DFT results

HSE06 hybrid DFT predicts that a V_S^{0} center (next to 1 La, 2 Na and 3 Sr) in monoclinic NaSr2LaS4 (P2/m) (calculated in a cell of 32 atoms) (remark: doubtful: the moment doesn't fit the electron count, so bands are partly filled on this k-mesh) has a theoretical widest band gap in the vicinity of the Fermi level of 1.911 eV, a theoretical energy gap between occupied and unoccupied states of 0.000 eV, a total magnetic moment per cell of 1 μ_B and a max. atomic spin moment ms of 0.043 μ_B.

MACE-MPA-0+D3(BJ) (machine-learned potential) predicts that Ce substituting for Ti in 1T-TiS2 (P-3m1) (1 in 9) has a substitution energy of -0.27 eV.

DFT (PBEsol) predicts that a hexagonal SrPd2Ga(10-10) slab (P6_3/mmc) (d_slab = 7.5 Å) has a surface energy γ of 1.27 J/m2.

rMS-RPBEl predicts that a cubic MgPdAuZn(110) slab (F-43m) (d_slab = 11.1 Å) (remark: doubtful: it includes the strain energy of another functional's geometry) has a surface energy γ of 0.98 J/m2.

DFT (PBEsol) predicts that a trigonal Ba6NiCu(11-20) slab (P-31c) (d_slab = 7.6 Å) has a D(E) averaged from about 0.2 eV below to about 0.2 eV above EF of 1.051 states/eV per atom.

r2SCAN meta-GGA gives a trigonal Cr2Al(10-10) slab (P-3m1) (d_slab = 10.5 Å) (remark: doubtful) a WF of 3.64 eV.

r2SCAN meta-GGA predicts that monoclinic CaMo2O6 (C2/m) has a magnetic moment of 0.22 μB/atom.

r2SCAN meta-GGA gives Ru substituting for Cu in Cu2O (Pn-3m) (1 in 16) a substitution energy of 1.90 eV.

MACE-MPA-0 (machine-learned potential) gives orthorhombic BaCu2InSe2S2 (Fmm2) a formation enthalpy of -0.74 eV/atom.

DFT (PBEsol) gives the (101) surface of LiBiF4 (I41/a) (14.3 Å film) a theoretical band gap of 4.89 eV.

r2SCAN+rVV10 predicts that a neutral Mo-on-Cr antisite (14-fold site) in Ta3Mo2Cr3N4 (P4mm) (48-atom cell) has a D(E) averaged from about 0.4 eV below to about 0.4 eV above EF of 0.299 states/eV per atom, a degree of spin polarisation around EF of 5.61 %, a total magnetic moment per cell of 7.851 μ_B and a max. atomic spin moment ms of 2.303 μ_B.

mTASK gives a cubic Sr2PdAg(110) slab (Fm-3m) (d_slab = 10.6 Å) a WF of 1.39 eV.

AM05 gives a Ga_Au center (next to 9 Au and 3 Sn) in rhombohedral Au5Sn (R32) (substituted fraction x = 1/20) (remark: doubtful) a D(E) averaged from about 0.4 eV below to about 0.4 eV above EF of 0.280 states/eV per atom.

HSE12s+SOC gives a nanosheet of hexagonal TiTe2 (P6_3mc) (2 layers thick) a D(E) averaged from about 0.2 eV below to about 0.2 eV above EF of 0.307 states/eV per atom.

v2-sregTM gives a Rb_Sr center in cubic Sr2TiTaO6 (Fm-3m) (substituted fraction x = 1/8) a D(E) averaged from about 0.4 eV below to about 0.4 eV above EF of 0.188 states/eV per atom.

r2SCAN+D3(BJ) gives LiVO2 (I41/amd) a D(E) averaged from about 0.4 eV below to about 0.4 eV above EF of 0.419 states/eV per atom and a max. atomic spin moment ms of 1.546 μ_B.

HISS gives a V_In^{0} center (site 2 of 3) in tetragonal Cu2In3Ga (P-4m2) (calculated in a cell of 24 atoms) a D(E) averaged from about 0.4 eV below to about 0.4 eV above EF of 0.306 states/eV per atom.

DFT (PBEsol) predicts that a rhombohedral FeCo2Ni4(11-20) slab (R3m) (d_slab = 4.9 Å) has a mean NN distance of 2.363 Å, a distance between the top and bottom atomic planes of the slab of 3.686 Å and a minimum atomic pair distance r_min of 2.347 Å.

rVV10 gives triclinic AuTe2Br (P1) a volume of 31.2 A^3/atom.

DFT (PBEsol) gives a Se_S center (next to 6 Hf) in hexagonal HfZrCS (P-6m2) (substituted fraction x = 1/8) a D(E) averaged from about 0.4 eV below to about 0.4 eV above EF of 0.210 states/eV per atom.

OFR2 predicts that triclinic AuN2Se (P-1) (remark: doubtful) has a conduction-band effective mass of 0.90 m_e.

r2SCAN+rVV10 gives a Co_Nb^{0} center (next to 3 Co, 9 Cu, 1 Nb and 3 Ta) in monoclinic TaNbCo2Cu2 (Cm) (36-atom cell, μi = μi(pure element)) a formation energy E_f of 0.17 eV.

PET-MAD-S 1.6 (machine-learned potential) gives a V_Sr^{0} center (4-fold site) in orthorhombic Sr5Ag2In (Fmmm) (32-atom cell, μi = μi(pure element)) a formation energy E_f of 0.90 eV.

optB86b-vdW predicts that an As_O center in monoclinic AgNCO (P2_1/m) (substituted fraction x = 1/8) has a total magnetic moment per cell of 0.933 μ_B and a max. atomic spin moment ms of 0.180 μ_B.

PET-MAD-S 1.6 (machine-learned potential) gives AgRhAl4Cu4 (P4/m) a formation enthalpy of -0.39 eV/atom.

PET-OMAD-S+D3(BJ) (machine-learned potential) predicts that gamma′-GaSe (R-3m) has a volume of 23.0 A^3/atom. Experiment gives GaSe (P63/mmc) a volume of 24.13 Å³/atom (diffraction).

r2SCAN meta-GGA predicts that Ru6RhAl7 (P4/mmm) has a D(E) averaged from about 0.4 eV below to about 0.4 eV above EF of 0.656 states/eV per atom, a G_Hill of 118.0 GPa, an E_Hill of 300.4 GPa, a C11 of 353.4 GPa, a C12 of 153.9 GPa and a C13 of 152.7 GPa.

PET-OMat-S (machine-learned potential) predicts that a substitutional vanadium impurity at the In site (site 2 of 2) in InSb-IV (Cmcm) (substituted fraction x = 1/12) has a substitution energy of 1.03 eV.

DFT-LDA predicts that a Cu_Al center in V2AlC MAX phase (dopant: Cu, 25%) has a D(E) averaged from about 0.4 eV below to about 0.4 eV above EF of 0.556 states/eV per atom.

r2SCAN meta-GGA gives tetragonal Ca2Pt3CuAs4 (P-4m2) a D(E) averaged from about 0.4 eV below to about 0.4 eV above EF of 0.330 states/eV per atom.

r2SCAN+D3(BJ)-ATM gives orthorhombic CuZn3Ga (Cmcm) a D(E) averaged from about 0.2 eV below to about 0.2 eV above EF of 0.195 states/eV per atom.

r2SCAN meta-GGA gives an Au_Zn center in trigonal BaSrPd2Zn2 (P-3m1) (substituted fraction x = 1/8) (remark: doubtful) a D(E) averaged from about 0.4 eV below to about 0.4 eV above EF of 0.386 states/eV per atom.